Calculated properties

PET-OMAD-S (machine-learned potential) gives AgPS3 in Immm a volume of 22.8 Å³/atom. As measured, AgPS3 (C2/m) has a volume of 21.13 Å³/atom (diffraction).